[revPBE] Br4LiV in I4_1md: net spin moment = 0.3 μB/atom
[DFT-PBEsol] Cu2MnSn in Cmcm, -0.75% biaxial strain in the (100) plane: net spin moment = 0.8 μB/atom [experimental value: unstrained Cu2MnSn (Fm-3m): saturation moment per atom 1.02 μB]
[DFT-r2SCAN] AgCr3N in P-4m2: net spin moment = 0.0 μB/atom
[DFT-PBE] C6Mn20Ni3 in R3m: net spin moment = 0.3 μB/atom
[DFT-r2SCAN] B2Ba2CuO6 in R-3m, at 12 GPa: net spin moment = 0.1 μB/atom
[DFT (LDA)] Ag4Co in P-1: net spin moment = 0.0 μB/atom
[DFT-PBEsol] BrCrMgP in Pmm2, +1.5% shear strain between [010] and [001]: net spin moment = 1.0 μB/atom
[WC] CoCu in P4/nmm: net spin moment = 0.7 μB/atom
[vdW-DF-C09] Co2PtNi in Cmmm, -2.25% uniaxial strain along [001]: net spin moment = 1.1 μB/atom
[PBE+D3(BJ)] ClMgMnP in R3m (remark: not the ground state): net spin moment = 1.1 μB/atom
[DFT-r2SCAN] Ba2S6TiV in P-3m1: net spin moment = 0.1 μB/atom
[DFT-PBEsol] Ca2CdNiO6 in P4/mmm, on the lattice of Ca2CuNiO6: net spin moment = 0.1 μB/atom
[DFT-PBE] titanium(II) fluoride (TiF2) in Fm-3m: net spin moment = 0.7 μB/atom
[DFT-PBE] MnZnTe2 in Cm: net spin moment = 0.0 μB/atom
[DFT-PBE] Al2Co3Mn3N2 in Pmmm, on the lattice of Mn3Co3Ga2N2: net spin moment = 0.1 μB/atom
[PBE+U] Ba6IrMn5O18 in P3m1: net spin moment = 0.7 μB/atom
[DFT-PBEsol] B2 CoTi in Pm-3m: net spin moment = 0.4 μB/atom
[PBE+U] CrFe3O6 in R3: net spin moment = 0.2 μB/atom
[DFT-PBE] B6Co20Ta3 in Fm-3m: net spin moment = 0.5 μB/atom
[vdW-DF-C09] Cr2F2GeO4 in Pnma, on the lattice of V2GeO4F2: net spin moment = 0.7 μB/atom
[DFT (LDA)] Heusler Co2FeSi: net spin moment = 1.2 μB/atom [experimental value: saturation moment per atom 1.492 μB (L2_1 Heusler, 5 K, SQUID magnetometry)]
[DFT-r2SCAN] Al4Ni3O12Y in Im-3: net spin moment = 0.1 μB/atom
[revTPSS] BiFe2O6Ru in R3 (remark: doubtful: the run may have ended in a false, metastable or unconverged electronic or spin state): net spin moment = 0.1 μB/atom
[DFT (LDA)] Ba2FeMoSe6 in I4/m, at 6 GPa (remark: doubtful): net spin moment = 0.2 μB/atom
[PBE+U] Sr4Ni6WO16 in Fmm2: net spin moment = 0.0 μB/atom
[revTPSS] CoCu2In in P2/m, on the lattice of CoCu2Al: net spin moment = 0.0 μB/atom
[PBE+D3(BJ)] VReSTe3 in P3m1, on the lattice of WReSTe3: net spin moment = 0.1 μB/atom
[PBE+D3(BJ)] AuO2V in R-3m: net spin moment = 0.3 μB/atom
[DFT-r2SCAN] CoFe in Pm-3m: net spin moment = 2.4 μB/atom [experimental value: saturation moment per atom 2.35 μB (CsCl type (B2), atomically ordered)]
[DFT-r2SCAN] La3Fe5HfO14 in P321: net spin moment = 0.2 μB/atom
[SCAN] HfO6RuSr2 in I4/m: net spin moment = 0.0 μB/atom
[DFT-PBEsol] GaMn2NNi in P4/mmm, +1.8% shear strain between [001] and [100]: net spin moment = 0.7 μB/atom